First-principles data

When the (001) surface of Cu2GaAlO4 [Pnnm] (4.4 Å film) is calculated with LAK, the electron affinity is 3.6 eV.
When InAgAu<sub>3</sub>(11-20) [P3m1] (4.6 Å thick film) is calculated with DFT-LDA (remark: doubtful), the density of states within about 0.2 eV of the Fermi level is 0.292 states/eV per atom.
When a neutral Sb vacancy defect (Vac<sub>Sb</sub>) (5-fold site) in BiSbS<sub>3</sub> [Cm] (30-atom supercell, referenced to the pure elements) is calculated with rev-vdW-DF2 (remark: doubtful: it includes the strain energy of another functional's geometry), the formation energy is 1.6 eV.
We ran DFT (PBEsol) on a neutral O interstitial in perovskite KMgF3 [Pm-3m] (40-atom cell, from the pure elements) and found that its formation energy is 3.4 eV.
We ran DFT (r2SCAN) on Zn-site Ag (Ag<sub>Zn</sub>) (site 3 of 3) in ordered Mg<sub>0.4</sub>Zn<sub>0.6</sub>O [Cm] (1-in-9 replacement) and found that its lattice constant a is 5.615 Å, its lattice constant b is 3.241 Å, its lattice constant c is 13.38 Å, its mean distance from the doped site to its 4 nearest neighbours is 2.211 Å and its change in volume per atom is 1.879 %.
When α-LiAlO2 [R-3m] is calculated with DFT (PBEsol), the volume is 8 Å³ per atom. When LiAlO2 (P41212) is measured, the volume is 10.43 Å³/atom (345 K, diffraction).
We ran r2SCAN+SOC on AgLi<sub>2</sub>F<sub>5</sub> [Cmcm] (remark: doubtful: it includes the strain energy of another functional's geometry) and found that its formation energy is -2.1 eV per atom.
We ran PET-OMat-S (machine-learned potential) on IrTiSi<sub>2</sub> [Pmn2<sub>1</sub>] (remark: without LO-TO splitting) and found that its highest zone-center phonon is 387 cm⁻¹.
We ran vdW-DF-cx on baddeleyite-type NbNO(010) [P2<sub>1</sub>/c] (10.0 Å thick film) and found that its calculated band gap is 0.9 eV. In experiments on NbNO (P21/c), the band gap is 2.1 eV (film).
We ran DFT (PBE) on ZnMg<sub>5</sub>O<sub>6</sub> [P31m] and found that its lattice constant a is 5.719 Å, its lattice constant c is 5.165 Å, its density is 3.211 g/cm³, its mean distance to the nearest neighbour is 1.988 Å and its shortest distance between two atoms is 1.983 Å.
We ran DFT (PBEsol) on anhydrite-type NaO<sub>4</sub>Cl(001) (7.1 Å thick film) and found that its mean distance to the nearest neighbour is 1.605 Å, its distance between the film's outermost nuclei is 5.991 Å and its shortest distance between two atoms is 1.443 Å.
When bcc Fe(001) [Im-3m] (15.6 Å thick film) is calculated with DFT (PBE), the work function is 3.9 eV. Experimentally, it has a work function of 4.68 eV (bcc, single crystal, (001) face).
When SnMg<sub>2</sub>S<sub>3</sub> [P-3m1] is calculated with HSE06@PBE, the calculated band gap is 1.6 eV.
We ran DFT (PBEsol) on the (110) surface of zinc-blende GaP [F-43m] (5.8 Å film) (remark: doubtful: it includes the strain energy of another functional's geometry) and found that its surface energy is 0.9 J/m². When the (110) surface of GaP (F-43m) is measured, the surface energy is 1.9 J/m² (zinc-blende, (110) face).
We ran DFT (PBE) on ordered GaP<sub>0.4</sub>As<sub>0.4</sub>Sb<sub>0.2</sub> [R3m] (remark: without LO-TO splitting) and found that its highest zone-center phonon is 342 cm⁻¹.
We ran DFT (PBEsol) on a (100) film of NbSiAs (about 10 Å thick, with Sn for the outermost As) and found that its mean distance to the nearest neighbour is 2.581 Å, its height between the outermost atoms is 9.110 Å and its distance from a replaced site to the nearest atom of the rest of the film is 2.867 Å.
When As on a lattice site (As<sub>C</sub>) in a sheet of C (1-in-32 replacement) is calculated with DFT-LDA (remark: doubtful), the work function is 4.6 eV.
When a neutral Cs vacancy defect (Vac<sub>Cs</sub>) (10-fold site) in GaCsTe<sub>2</sub> [C2/c] (32-atom supercell, referenced to the pure elements) is calculated with MACE-MPA-0 (machine-learned potential), the formation energy is 2.4 eV.
We ran DFT (PBE) on Ti<sub>2</sub>BC [P2<sub>1</sub>/m] and found that its density of states within about 0.2 eV of the Fermi level is 0.415 states/eV per atom.
When a neutral C-on-Si antisite in MoSiC2 [P63mc] (32-atom cell) is calculated with DFT (r2SCAN), the density of states within about 0.4 eV of the Fermi level is 0.491 states/eV per atom.
When TiSiC2 [P3m1] is calculated with DFT (PBE), the shear modulus (Hill average) is 77.25 GPa, the Young's modulus (Hill average) is 202.8 GPa, the elastic constant C11 is 329.0 GPa, the elastic constant C12 is 109.6 GPa and the elastic constant C13 is 104.6 GPa.
When Ba3CdO4 [Pm-3m] is calculated with DFT (PBE), the volume is 20 Å³ per atom.
We ran MACE-MPA-0 (machine-learned potential) on ordered Cs<sub>0.5</sub>Rb<sub>0.5</sub>H(11-20) [R-3m] (10.7 Å thick film) and found that its surface energy is 0.3 J/m².
When the (100) surface of SnSi2 [I-4m2] (4.1 Å film, hydrogen-capped) is calculated with HSE06@PBE, the calculated band gap is 2.0 eV.
When neutral O in an interstitial position (O<sub>i</sub>) in Se [P3<sub>1</sub>21] (27-atom supercell, referenced to the pure elements) is calculated with SevenNet-l3i5 (machine-learned potential) (remark: doubtful: it includes the strain energy of another functional's geometry), the formation energy is 0.2 eV.
When ordered Sc<sub>0.5</sub>In<sub>0.5</sub>N [C2/m] is calculated with SevenNet-l3i5 (machine-learned potential), the lowest optical phonon at the zone centre (negative if imaginary) is 119.4 cm⁻¹.
We ran revPBE on the (010) surface of Mn3S2Se [Immm] (4.9 Å film) and found that its magnetic moment is 2.1 μB per atom.
We ran DFT (PBEsol) on Ge-site Sb (Sb<sub>Ge</sub>) (site 4 of 5) in ordered Ge<sub>0.625</sub>Si<sub>0.375</sub> [P3m1] (1-in-20 replacement) and found that its lattice constant a is 3.980 Å, its lattice constant c is 12.93 Å, its mean distance from the doped site to its 4 nearest neighbours is 2.617 Å and its change in volume per atom is 1.797 %.
We ran DFT (PBE) on Te-site Se (Se<sub>Te</sub>) (next to 4 Zn) in Zn<sub>2</sub>MgTe<sub>3</sub> [P3m1] (1-in-12 replacement) and found that its calculated widest gap near the Fermi level is 1.271 eV and its calculated gap between filled and empty levels is 1.271 eV.
We ran DFT (PBE) on a neutral Ga vacancy (site 2 of 6) in Ga6AlAs6Sb [P1] (28-atom cell, from the pure elements) (remark: doubtful: it includes the strain energy of another functional's geometry) and found that its formation energy is 2.8 eV.
When beta-HgS(110) (6.2 Å thick film) is calculated with DFT (PBEsol), the calculated smallest direct gap is 0.818 eV. When HgS (F-43m) is measured, the optical gap is 0.54 eV (film, absorption edge from transmission and reflection).
When SnCdP<sub>2</sub> [R3m] is calculated with DFT (PBE), the density of states within about 0.2 eV of the Fermi level is 0.143 states/eV per atom.